| Formula | Symmetry | Case | lab value | Method | Remark | Result |
|---|---|---|---|---|---|---|
| LaFeO3 | P4/mbm | - | LaFeO3 (Pnma): formation enthalpy -2.848 eV/atom (298 K) | PBEsol | doubtful | formation energy -2.49 eV/atom |
| BaCd3O6Sr2 | C2, no. 5 | - | - | HSE06 | - | mean electron effective mass 0.38 m_e |
| FeCoPb | P63/mmc | - | - | TPSS | - | net magnetic moment 1.23 μB/atom |
| cubic LaO3Ti | Pm-3m, no. 221 | - | a = 3.92 Å (diffraction) | r2SCAN | - | density 6.395 g/cm³; mean distance to the nearest neighbour 2.131 Å; lattice constant a 3.936 Å; mean distance from the Ti site to its 6 nearest neighbours 1.968 Å |
| Ba3O9ScTi2 | P-3m1, no. 164 | - | - | r2SCAN | - | formation energy -3.36 eV/atom |
| Br2Cl4Rb2Te | I4/mmm, no. 139 | - | - | HSE06 | - | calculated band gap 2.98 eV |
| rhombohedral Al4C3 | R-3m, no. 166 | - | - | PBEsol | - | mean electron effective mass 0.34 m_e |
| Ge4HfNb4Ti2Zr | Amm2, no. 38 | - | - | r2SCAN | - | longest distance from Zr to its first shell of neighbours 2.760 Å |
| SrCu2O3 | Pmmn | +1.6% biaxial strain in the (010) plane, other dimensions held | - | v2-sregTM | - | density of states within about 0.4 eV of the Fermi level 0.304 states/eV per atom |
| InPt5Pd2 | I4/mmm | - | - | r2SCAN | - | volume 15.6 Å³/atom |
| Ag4HgZn3Zr8 | Immm, no. 71 | - | - | MACE-MPA-0 (machine-learned potential) | without LO-TO splitting | highest zone-center phonon frequency 191 cm-1 |
| C22H12N2O2S | P-1, no. 2 | - | - | r²SCAN+D3(BJ) | doubtful | mean electron effective mass 4.96 m_e |
| O2P | I41/amd, no. 141 | - | - | PBEsol | - | volume 9.9 Å³/atom |
| HfTe4Ti | Imma, no. 74 | - | - | HSE06+D3(BJ) | doubtful: it includes the strain energy of another functional's geometry | formation energy -0.84 eV/atom |
| OsIn3 | P42/mnm | - | - | HSEsol | - | mean electron effective mass 0.49 m_e |
| CoFe4Ni3 | P4mm, no. 99 | (100) plane strained biaxially by +2% | - | PBEsol | - | lattice constant c 14.79 Å; density 8.592 g/cm³; mean distance to the nearest neighbour 2.410 Å; shortest distance from Co to its first shell of neighbours 2.410 Å; longest distance from Co to its first shell of neighbours 2.545 Å; strain normal to the (100) plane -1.106 % |